Q: What does GFN1-xTB (tight binding) give for MoSSe (space group P-6m2) (remark: doubtful: it relaxed to a cell whose proportions differ from the given one's by over 8%)?
A: The atomic volume is 19.0 Å3/atom.

Q: What does DFT (PBEsol) give for rhombohedral ZnHfO₃ (space group R3c, rhombohedral)?
A: The atomic volume is 11.4 Å3/atom.

Q: What does EAM (force field) give for monoclinic NiCu₅ (space group C2/m, monoclinic)?
A: The atomic volume is 11.7 Å3/atom.

Q: What does DFT (PBEsol) give for rhombohedral SbYS₃ (space group R3c, rhombohedral) (at 0.5 gigapascals)?
A: The atomic volume is 24.8 Å3/atom.

Task: estimate the DFT (PBE) result for Ni3Cu3Sn2 (space group R-3m).
Answer: atomic volume 13.8 Å3/atom

Task: estimate the PET-OMAD-S (machine-learned potential) result for hexagonal Lu₂Ni₁₂P₇ (space group P-6, hexagonal).
Answer: atomic volume 11.9 Å3/atom

Q: What does rVV10 give for trigonal ordered MoS₀.₅Se₁.₅ (space group P-3m1, trigonal) (biaxially strained by +1.5% in the (0001) plane)?
A: The atomic volume is 21.0 Å3/atom.

Task: estimate the SevenNet-0 (machine-learned potential) result for orthorhombic ordered PbHf₀.₅Ti₀.₅O₃ (space group Imm2, orthorhombic).
Answer: atomic volume 13.7 Å3/atom

Q: What does MACE-MPA-0+D3(BJ) (machine-learned potential) give for monoclinic La₂ScInO₆ (space group P2₁/c, monoclinic)?
A: The atomic volume is 13.7 Å3/atom.

Task: estimate the DFT (PBEsol) result for rhombohedral GeSiCSn (space group R3m, rhombohedral) (under uniaxial strain of -2% in the [0001] direction).
Answer: atomic volume 18.1 Å3/atom

Q: What does DFT (PBEsol) give for tetragonal MnO (space group I-4m2, tetragonal)?
A: The atomic volume is 12.0 Å3/atom.
In experiments on MnO (Fm-3m), the volume is 10.99 Å³/atom (diffraction).

Q: What does DFT-LDA give for monoclinic Li₅SbO₅ (space group C2/m, monoclinic)?
A: The atomic volume is 9.6 Å3/atom.
Measurements on it find a volume of 9.64 Å³/atom (diffraction).

Q: What does PET-OMat-S (machine-learned potential) give for macedonite (PbTiO₃) (under uniaxial strain of +1.6% in the [110] direction) (remark: doubtful: it relaxed to a cell whose proportions differ from the given one's by over 8%)?
A: The atomic volume is 14.0 Å3/atom.
Measurements on unstrained PbTiO3 (P4mm) find a volume of 12.63 Å³/atom (diffraction).

Q: What does PET-OMat-S (machine-learned potential) give for smithsonite (ZnCO₃) (space group R-3c, rhombohedral) (biaxially strained by -3% in the (10-10) plane)?
A: The atomic volume is 9.5 Å3/atom.
When unstrained ZnCO3 (R-3c) is measured, the volume is 9.39 Å³/atom (diffraction).

Task: estimate the rigid-ion Morse (force field) result for orthorhombic TiSiO₄ (space group Cmmm, orthorhombic) (biaxially strained by -1.6% in the (010) plane).
Answer: atomic volume 9.1 Å3/atom

Task: estimate the SevenNet-l3i5 (machine-learned potential) result for tetragonal PbHfO₂S (space group P4/mmm, tetragonal).
Answer: atomic volume 17.6 Å3/atom